First-principles data

Crystal, Symmetry, System, Functional, Remark, Result, experimental value
AlCNb3, Cmcm, -, r²SCAN, -, net spin moment 0.00 μB per atom, -
HfTe3Tl2, P2_1/m, -, r²SCAN+rVV10, -, mass density 8.12 g cm⁻³; decomposition energy (negative if stable) 0 meV/atom; cohesive energy 3.81 eV per atom, -
AgLaMg, P-62m, -, r²SCAN, -, volume per atom 26.3 Å3/atom, -
C5HfZr5, C2/m, (101) surface plane, r²SCAN, -, surface energy σ 1.76 J m⁻², -
Ga4O9V2, P-3c1, -, r²SCAN+U, -, largest site-resolved magnetic moment 1.53 μB; magnetization 0.00 T; energy of the lowest non-ferromagnetic order relative to the ferromagnetic state -3 meV per magnetic atom, -
Se2SnY3, C2/m, -, r²SCAN, -, volume per atom 26.2 Å3/atom, -
Ca2Bi2Se5, P-3m1, -, r²SCAN+rVV10, -, mass density 5.94 g cm⁻³; decomposition energy (negative if stable) 15 meV/atom; cohesive energy 3.83 eV per atom, -
CoSb2-type IrN2, -, Ag_{i} center, r²SCAN, "may include the filling of a band, with the framework broken", single-atom silver binding energy in the host -11.01 eV, -
BrN3Rb2, P4/mbm, -, HSE06, -, computed direct gap Eg^dir 5.22 eV; computed Eg^SOC 5.22 eV, -
C2N2S2Sr, C2/c, -, HSE06, -, formation energy from the elements -0.47 eV per atom, -
MgMo3O12Zr, Pna2_1, -, HSEsol, -, volume per atom 17.8 Å3/atom, "volume 17.60 Å³/atom (298 K, diffraction)"
BiScO4, P2/c, -, r²SCAN+rVV10, -, net spin moment 0.00 μB per atom, -